Computed values

## Nd2MnO4 in #139
GGA-PBE results
cell volume per atom: 13.8 Å^3/atom

## WReTe4 in #187
rev-vdW-DF2 results
cell volume per atom: 25.7 Å^3/atom

## MgInAlO4 in #74, -1.5% (001) biaxial strain
MACE-MPA-0 (machine-learned potential) results
cell volume per atom: 11.3 Å^3/atom

## Hf2ZrC3 in #139
r²SCAN results
cell volume per atom: 12.7 Å^3/atom

## Li2MgMn3O8 in R-3m
GGA-PBE results
cell volume per atom: 10.1 Å^3/atom

## MgZn2O3 in #44, uniaxially strained by +1% along [010]
GGA-PBE results
cell volume per atom: 12.3 Å^3/atom

## W2CoCu in #123
PET-OMat-S (machine-learned potential) results
cell volume per atom: 13.6 Å^3/atom

## Sc2InN3 in #12, C2/m ordering, 50% unlike pairs
LDA results
cell volume per atom: 11.4 Å^3/atom

## Sb4S4BrI3 in Pm, +1% uniaxial strain along [001]
PET-OMat-S+D3(BJ) (machine-learned potential) results
cell volume per atom: 28.4 Å^3/atom

## IrCoAl2 in #123
GGA-PBEsol results
cell volume per atom: 12.4 Å^3/atom

## ordered Ga0.5Al1.5O3 in #8, -1.5% (001) biaxial strain
GGA-PBEsol results
cell volume per atom: 9.6 Å^3/atom

## In5PAs2Sb2 in #160, +2% (0001) biaxial strain
GGA-PBE results
cell volume per atom: 32.5 Å^3/atom

## fcc hafnium metal
GGA-PBE results
cell volume per atom: 22.6 Å^3/atom
lab value: Hf (P63/mmc): volume 22.38 Å³/atom (diffraction)

## Sc2GaAlO6 in Cm, +0.75% uniaxial strain along [100]
SevenNet-0 (machine-learned potential) results
cell volume per atom: 11.3 Å^3/atom

## niobium monophosphide in #187
SCAN results
cell volume per atom: 15.9 Å^3/atom

## Sr3ZrTi2O9 in #123, +2% (110) biaxial strain
r²SCAN results
cell volume per atom: 13.2 Å^3/atom